Calculations on Ba6ScPbO2 (Fm-3m) with vdW-DF yield a volume per atom of 35.4 Å3/atom.
Calculations on CdClI (No. 11) with r2SCAN+D3(BJ) yield a volume per atom of 31.8 Å3/atom.
With r2SCAN, we obtain for Ba3SrV2O8 (No. 38) a volume per atom of 14.5 Å3/atom.
Calculations on Cu4Hg2Sn2SeSTe6 (No. 8) with PBEsol yield a volume per atom of 27.7 Å3/atom.
With PET-OMAD-S (machine-learned potential), we obtain for WAlO4 (No. 14) a volume per atom of 10.1 Å3/atom. In the lab, WAlO4 (C2/m) shows a volume of 9.78 Å³/atom (diffraction).
Calculations on VHfTaC3 (No. 107) with PET-MAD-S 1.6 (machine-learned potential) yield a volume per atom of 10.9 Å3/atom.
With EAM (force field), we obtain for ordered Mo0.25W0.75 (No. 225) a volume per atom of 15.9 Å3/atom.
With r2SCAN, we obtain for FeCo3Ni3 (No. 107) a volume per atom of 10.8 Å3/atom.